First-principles data

1. TaNaSO₂ (space group No. 123), +2% biaxial strain parallel to (110): LDA computed min. direct gap 1.194 eV
2. MoWTe₄ (space group No. 187), -2.4% biaxial strain parallel to (0001): LDA computed min. direct gap 1.061 eV
3. columbite TiO₂, uniaxial strain ε = -1% along [001]: r2SCAN0 computed min. direct gap 5.368 eV; vs experimental value: unstrained TiO2 (anatase, I41/amd): smallest direct gap = 3.5 eV
4. SnHfSr₂O₆ (space group No. 123): rSCAN computed min. direct gap 3.802 eV
5. Ga₅As₃Sb₂ (space group No. 8), ε_biax = -2.25% in the (001) plane, all other strains zero: GGA-PBE (remark: doubtful: the gap is so narrow that the bands may be crossed or inverted) computed min. direct gap 0.027 eV; vs experimental value: GaAs0.6Sb0.4 (alloy, F-43m): band gap = 0.95 eV (298 K, E0 transition; flash-evaporated films and bulk samples, optical measurement)
6. hexagonal MgCsCl₃, +0.5% biaxial strain parallel to (0001): PBE0@PBE computed min. direct gap 7.177 eV; vs experimental value: unstrained MgCsCl3 (P63/mmc): band gap = 8.5 eV
7. MgGaScO₄ (space group No. 160): r2SCAN+rVV10 computed min. direct gap 3.631 eV
8. B₈N₇P (space group No. 6), uniaxial strain ε = +1.6% along [010]: GFN1-xTB (tight binding) computed min. direct gap 4.478 eV
9. AlIn₃Sb₂As₂ (space group No. 5), +1.6% biaxial strain parallel to (100): mBJ computed min. direct gap 0.632 eV
10. Ag₆MgCl₈ (space group No. 225), -0.8% biaxial strain parallel to (110): GFN1-xTB (tight binding) computed min. direct gap 1.943 eV
11. Pb₅Ge₃O₈ (space group No. 8), -3% biaxial strain parallel to (010): HSE06@PBE computed min. direct gap 1.683 eV
12. AuAgI₂ (space group No. 156): PBE+D3(BJ) computed min. direct gap 0.790 eV
13. Al₂GaInS₅O (space group No. 1), +1.5% biaxial strain parallel to (001): HSE computed min. direct gap 2.446 eV
14. GeO, 2D sheet, lattice fixed to that of NiO: HSE computed min. direct gap 2.816 eV
15. W₄STe₇ (space group No. 6): rev-vdW-DF2 computed min. direct gap 0.726 eV
16. CaRh2O4 (space group Fd-3m), +4.5% uniaxial strain along [111]: GGA-PBEsol computed min. direct gap 1.128 eV
17. TiSiO₄ (space group No. 3), uniaxial strain ε = +1.5% along [001]: GGA-PBE computed min. direct gap 4.024 eV
18. Al₂O₃ (space group No. 33), -2.4% biaxial strain parallel to (010): r²SCAN computed min. direct gap 6.201 eV; vs experimental value: unstrained Al2O3 (α, R-3c): band gap = 8.8 eV (direct)
19. ZnCl₂, 2D sheet, under an in-plane biaxial strain of +2%: HSE06@PBE computed min. direct gap 5.844 eV
20. BeGeP₂ (space group No. 156), lattice fixed to that of BeGeAs₂: HSE computed min. direct gap 0.556 eV
21. SiGe2N4 (space group P21/m): r2SCAN+rVV10 computed min. direct gap 3.421 eV
22. LiPOS (space group P3m1), on the lattice of LiVOS: HSE computed min. direct gap 2.120 eV
23. AlB₂N₃ (space group No. 44), +1.5% shear, axes [010] and [001]: GW (G0W0@PBEsol) computed min. direct gap 4.826 eV
24. MoCrO6 (space group Amm2), -0.75% biaxial strain in the (001) plane: r²SCAN computed min. direct gap 2.165 eV